{"compound": "GeSc₂S₂Te₂", "space_group": "Pmm2", "method": "TM", "DOS near EF (about ±0.4 eV) [states/eV per atom]": 0.096}
{"compound": "C₂F₃N", "space_group": "Cmc2₁", "system": "under 3 GPa pressure", "method": "HSE06+D3", "average volume per atom [Å^3/atom]": 12.1}
{"compound": "LaSc3As4Se4", "space_group": "Pm", "method": "SCAN", "remark": "doubtful: it includes the strain energy of another functional's geometry", "E_form [eV atom⁻¹]": -1.42}
{"compound": "TiLi₄S₄", "space_group": "I4̄2m", "method": "PET-OMAD-S (machine-learned potential)", "C44 [GPa]": 9.06, "Hill-averaged Poisson ratio": 0.293, "polycrystalline longitudinal elastic wave velocity vl [km/s]": 4.709, "polycrystalline transverse sound velocity [km/s]": 2.546, "Debye temperature from elastic wave velocities [K]": 312.0}
{"compound": "Hf3SnSe8", "space_group": "R-3m", "method": "LDA", "DOS near EF (about ±0.4 eV) [states/eV per atom]": 0.228}
{"compound": "Ga₅In₃N₅As₃", "space_group": "Pmm2", "method": "LDA", "DOS near EF (about ±0.4 eV) [states/eV per atom]": 0.111}
{"compound": "AgPt₂PdO₆", "space_group": "Cmmm", "system": "+0.8% equibiaxial strain in (001)", "method": "PBEsol", "average volume per atom [Å^3/atom]": 11.6}
{"compound": "BiSbTe2O7", "space_group": "C2/c", "method": "HSE06", "calculated band gap Eg [eV]": 3.38}
{"compound": "MoNb₂Se₂Te₄", "space_group": "P3m1", "method": "PBEsol+DMFT", "largest paramagnetic-state d-shell local moment at long times [μ_B]": 0.279, "max. instantaneous d moment [μ_B]": 1.801, "ratio of the quasiparticle effective mass to the band mass": 1.149}
{"compound": "CuRuCa₂O₆", "space_group": "R3", "system": "same cell size and shape as Ca₂RuAgO₆", "method": "PBEsol", "remark": "doubtful: the gap is so narrow that the bands may be crossed or inverted", "calculated band gap Eg [eV]": 0.07}
{"compound": "ZnCdSr₂O₂Te₂", "space_group": "P3m1", "method": "SCAN+rVV10", "average electron effective mass [m_e]": 0.22}
{"compound": "TaNiB", "space_group": "Cmcm", "system": "at 2 GPa", "method": "PBEsol+DMFT", "largest paramagnetic-state d-shell local moment at long times [μ_B]": 0.067, "max. instantaneous d moment [μ_B]": 1.043, "ratio of the quasiparticle effective mass to the band mass": 1.194}
{"compound": "tantalum(IV) oxide", "space_group": "P3̄m1", "experimental value": "TaO2 (P42/mnm): band gap = 0.3 eV (film, spectroscopic ellipsometry)", "method": "LDA", "calculated band gap Eg [eV]": 0.00}
{"compound": "RuMnTa₂", "space_group": "P4/mmm", "method": "PET-OMat-S (machine-learned potential)", "E_form [eV atom⁻¹]": -0.31}
{"compound": "C₃H₁₂InN", "space_group": "R3m", "method": "r²SCAN", "calculated band gap Eg [eV]": 5.18}
{"compound": "C₁₄H₁₆Cu₂N₈S₄", "space_group": "P1̄", "system": "under 0.5 GPa pressure", "method": "r2SCAN+rVV10", "net magnetization [μB per atom]": 0.05}
{"compound": "InGa3PBi3", "space_group": "Pmm2", "method": "PET-MAD-S 1.6 (machine-learned potential)", "average volume per atom [Å^3/atom]": 30.1}
{"compound": "Co₂RuMgC", "space_group": "P4/mmm", "system": "+1.5% equibiaxial strain in (001)", "method": "PBEsol", "DOS near EF (about ±0.2 eV) [states/eV per atom]": 0.979, "spin polarisation near the Fermi level [%]": -66.45, "largest local spin magnetic moment μ_spin [μ_B]": 0.906, "magnetocrystalline anisotropy energy (positive for an easy axis) [meV/atom]": -0.074, "Ku [MJ/m³]": -1.028, "orbital magnetic moment of the most magnetic element [μ_B]": 0.022}
{"compound": "ZnHgMg₂SeTe₃", "space_group": "Pm", "method": "HSE06", "total-energy difference E − E(ordered Pmm2) [meV/atom]": -19.96}
{"compound": "ordered Ag₂Te₀.₅S₂.₅", "space_group": "I4/m", "method": "TASK", "DOS near EF (about ±0.2 eV) [states/eV per atom]": 0.432}
{"compound": "Ba3Ge4", "space_group": "Immm", "system": "at 3 GPa", "experimental value": "Ba3Ge4 (Cmmm) at ambient pressure: volume = 31.12 Å³/atom (diffraction)", "method": "PET-OMAD-S (machine-learned potential)", "average volume per atom [Å^3/atom]": 27.6}
{"compound": "Ge₃S₂Se₂Te₂", "space_group": "P3m1", "method": "r2SCAN+D3(BJ)", "DOS near EF (about ±0.2 eV) [states/eV per atom]": 0.498}
{"compound": "MnAs2O6", "space_group": "P-31m", "method": "RPA@r2SCAN", "E_form [eV atom⁻¹]": -1.68}
{"compound": "ZrSi₅Ge₆", "space_group": "P3m1", "method": "PBEsol", "calculated band gap Eg [eV]": 0.00}
{"compound": "KCO2H", "space_group": "Cmcm", "system": "-1% biaxial strain in the (100) plane", "method": "optPBE-vdW", "average volume per atom [Å^3/atom]": 13.9}
{"compound": "BiSc₅Se₄", "space_group": "Immm", "system": "-1% equibiaxial strain in (001)", "method": "optB88-vdW", "calculated band gap Eg [eV]": 0.00}
{"compound": "TaRb₂FrTe₄", "space_group": "P4̄2c", "system": "P222-ordered, unlike-pair fraction 33%", "method": "optPBE-vdW", "remark": "doubtful: it includes the strain energy of another functional's geometry", "E_form [eV atom⁻¹]": -0.82}
{"compound": "H2CoO2", "space_group": "P-3m1", "method": "rev-vdW-DF2", "average volume per atom [Å^3/atom]": 7.7}
{"compound": "Ti₂HfS₆", "space_group": "C2/m", "method": "GLLB-SC", "remark": "doubtful", "average electron effective mass [m_e]": 0.74}
{"compound": "HfTi2Te6", "space_group": "P-31c", "method": "LDA", "calculated band gap Eg [eV]": 0.00}
{"compound": "PtCrHf₂", "space_group": "P4/mmm", "method": "PBEsol", "C12 [GPa]": 132.1, "C13 [GPa]": 129.5, "C33 [GPa]": 286.1, "C44 [GPa]": 61.99, "largest local spin magnetic moment μ_spin [μ_B]": 0.562, "Hill-averaged Poisson ratio": 0.332}
{"compound": "Cd₅Zn₂Hf₄", "space_group": "P2/m", "method": "r²SCAN", "average volume per atom [Å^3/atom]": 19.8}